Simulation summary

Q: What does HSE06@PBE give for MgCdSSe (P3m1, #156) (under 6 GPa pressure)?
A: The calculated band gap is 2.99 eV.

Task: estimate the r²SCAN result for Sc₂TeS (R3m, #160) (remark: without LO-TO splitting).
Answer: highest zone-center phonon 331 cm-1

Task: estimate the r²SCAN result for A15 Ti₃Hg (Pm3̄n, #223).
Answer: volume 17.4 Å³/atom
Experiment gives it a volume of 17.44 Å³/atom (diffraction).

Task: estimate the r²SCAN result for Rb₄TlF₅ (I4, #79).
Answer: hole mass (harmonic mean over directions) 1.691 m_e

Q: What does HSE give for MgSnAs₂ (Pna2₁, #33)?
A: The calculated band gap is 1.33 eV.

Task: estimate the r²SCAN result for LaTe₂ (C2/m, #12) (+1.5% [100] uniaxial strain).
Answer: lattice constant a 9.285 Å, lattice constant b 5.781 Å, lattice constant c 8.506 Å, density 5.825 g/cm³, mean distance to the nearest neighbour 3.114 Å and shortest distance from Te to its first shell of neighbours 2.853 Å
In the lab, unstrained LaTe2 (Fe2As structure, P4/nmm) shows a density of 6.82 g/cm³.

Task: estimate the r²SCAN result for alpha-PbO2-type GeO2 (Pbcn) (+4.5% shear strain between [010] and [100]).
Answer: static dielectric constant 13.5
Experimentally, unstrained GeO2 (P42/mnm) has a static permittivity of 14.5 (single crystal, in the basal plane, infrared reflectance).

Q: What does r²SCAN give for NbTa₃ (Immm, #71) (under 8 GPa pressure)?
A: The density of states within about 0.2 eV of the Fermi level is 1.232 states/eV per atom and the mean Fermi velocity is 4.790 10⁵ m/s.

Q: What does rVV10 give for Pt3TeS5 (Cm) (+3% uniaxial strain along [010]) (remark: without LO-TO splitting)?
A: The highest zone-center phonon is 326 cm-1.

Task: estimate the RS-DDH result for MoN2 (P63/mmc) (+2.4% uniaxial strain along [1-100], other dimensions held).
Answer: calculated smallest direct gap 1.367 eV

Task: estimate the MS2 result for LiTiRhGe (F-43m).
Answer: calculated smallest direct gap 1.691 eV

Task: estimate the GGA-PBEsol result for LiGaSnS₄ (I4̄, #82) (remark: without LO-TO splitting).
Answer: highest zone-center phonon 371 cm-1

Task: estimate the MS2 result for GaAl₂N₂P (Cm, #8).
Answer: density of states within about 0.4 eV of the Fermi level 0.070 states/eV per atom

Task: estimate the AFQMC result for wurtzite AlN (P63mc).
Answer: cohesive energy 5.855 eV/atom
Experiment gives it a cohesive energy of 267 kcal/mol.

Task: estimate the AM05 result for Pb₂PtSeS₂ (C2/c, #15).
Answer: density of states within about 0.4 eV of the Fermi level 0.335 states/eV per atom

Task: estimate the r²SCAN0 result for CsHTe (P2₁/m, #11).
Answer: calculated smallest direct gap 4.272 eV

Q: What does GGA-PBEsol give for CdGa₂O₄ (P4̄2m, #111)?
A: The bulk modulus is 96 GPa.

Task: estimate the r²SCAN result for Cs₃K₂AuSb₂ (R3̄m, #166).
Answer: volume 41.4 Å³/atom

Task: estimate the rVV10 result for ZrAuF6 (P-1).
Answer: formation energy -2.65 eV/atom

Q: What does r²SCAN give for CsBrF2 (P63/mmc)?
A: The formation energy is -1.93 eV/atom.

Q: What does HSE give for Cs5CuO2Te (P4/mmm)?
A: The calculated smallest direct gap is 1.934 eV.

Q: What does r²SCAN give for SrV₂PdS₈ (P3̄, #147)?
A: The lowest optical phonon at the zone centre (negative if imaginary) is 37.48 cm⁻¹.

Q: What does PET-MAD-S 1.6 (machine-learned potential) give for rock-salt ZrN (Fm3̄m, #225)?
A: The volume is 12.2 Å³/atom.
Experimentally, ZrN (Fm-3m) has a volume of 11.99 Å³/atom (diffraction).

Q: What does HSE give for ZrRh₂Ni (P4/mmm, #123)?
A: The density of states within about 0.2 eV of the Fermi level is 0.744 states/eV per atom, the mean Fermi velocity is 4.173 10⁵ m/s, the shear modulus (Hill average) is 106.3 GPa, the Young's modulus (Hill average) is 274.4 GPa, the elastic constant C11 is 319.4 GPa and the elastic constant C12 is 165.9 GPa.